Y3Co3Ge in Cmcm was studied in r²SCAN (remark: doubtful: two programs disagree under PBEsol), where its length of lattice vector b equals 10.09 Å.

Within GGA-PBEsol, Co7Ge3Si in P-6m2 is found to have an average volume per atom of 11.5 A^3/atom.

Within r²SCAN+D3(BJ), TaTiSe4 in P-3m1 is found to have an average volume per atom of 21.9 A^3/atom.

Within r²SCAN+rVV10, Ca6Cd2N in Fm-3m (remark: doubtful: it includes the strain energy of another functional's geometry) is found to have a ΔEf of -0.49 eV per atom.

Within r²SCAN, Ti4NbW3Cu4 in P-1 is found to have an average volume per atom of 14.8 A^3/atom.

Within HSE06+D3, SiCl4 in I-43m is found to have a calculated energy gap of 7.23 eV.

Within r²SCAN, CsIn4I5 in R-3m is found to have a Debye temperature from elastic wave velocities of 103.0 K.

Within PET-MAD-S 1.6 (machine-learned potential), WCrNi in Imma (+1% (010) biaxial strain) is found to have an energy relative to the unstrained structure of 2.559 meV per atom and a ⟨σ∥⟩ (tension positive) of 3.370 GPa.

Pd3S in Cmcm ([100] axis strained uniaxially by -3%) was studied in HSE, where its average volume per atom equals 15.6 A^3/atom.

Within GGA-PBEsol, Sr5Mn5O13 in P4/m (remark: not the ground state) is found to have a calculated energy gap of 0.00 eV.

In5N2P2Sb in I-4m2 was studied in r²SCAN, where its ΔEf equals -0.03 eV per atom.

Within GGA-PBEsol, Nb2O5 in Pnma is found to have an electron band mass of 1.03 m₀. In experiments on Nb2O5 (phase not stated), the electron mass is 3 m_e (density-of-states).

LaAg4Al3 in R-3m was studied in GGA-PBEsol, where its mean density of states in a window of roughly ±0.2 eV centred on EF equals 0.379 states/eV per atom.

VTa2Se4 in C2/m was studied in GGA-PBEsol, where its mean density of states in a window of roughly ±0.2 eV centred on EF equals 0.470 states/eV per atom, its spin polarisation of the electronic states near the Fermi level equals 23.69 % and its largest atomic spin magnetic moment equals 1.914 μB.

IrBiTe in Pmn21 was studied in optB88-vdW, where its average volume per atom equals 25.9 A^3/atom.

AgMnInTe3 in Cm (uud spin arrangement) was studied in LDA, where its magnetization M equals 0.28 μB per atom.

Rh3Al in Pmmn (on the lattice of Cu3Al) was studied in GGA-PBEsol, where its mean density of states in a window of roughly ±0.2 eV centred on EF equals 0.777 states/eV per atom.

Within r²SCAN, MgPt5P in P4/mmm is found to have an a of 3.910 Å, a cell length c of 6.963 Å, a mass density of 16.07 g/cm³ and an average nearest-neighbor distance ⟨dNN⟩ of 2.528 Å.

Within HSE, Ca3SiO in Pnma (+1% biaxial strain in the (010) plane) is found to have a maximum first-shell bond length around oxygen of 2.390 Å and a relative change in the (010) interplanar spacing of -0.446 %.

Within rMGGAC, PtTaSe4 in C2/m is found to have a mean density of states in a window of roughly ±0.2 eV centred on EF of 0.536 states/eV per atom.

Within MACE-MPA-0 (machine-learned potential), Ti2Mo5 in R-3m is found to have an average volume per atom of 15.9 A^3/atom.

ilmenite-type MgGeO3 ([0001] axis strained uniaxially by -0.5%) was studied in HSE, where its average strain perpendicular to the loading direction equals 0.082 %.

Within r²SCAN, MnCo in Pm-3m is found to have a mean density of states in a window of roughly ±0.2 eV centred on EF of 0.744 states/eV per atom, a mean Fermi speed of 3.585 10⁵ m/s, a spin polarisation of the electronic states near the Fermi level of 86.71 % and a largest atomic spin magnetic moment of 2.986 μB.

Within DD-r²SCANH, cubic CaF2 is found to have a calculated energy gap of 12.70 eV. In the lab, CaF2 (Fm-3m) shows a band gap of 12.0 eV.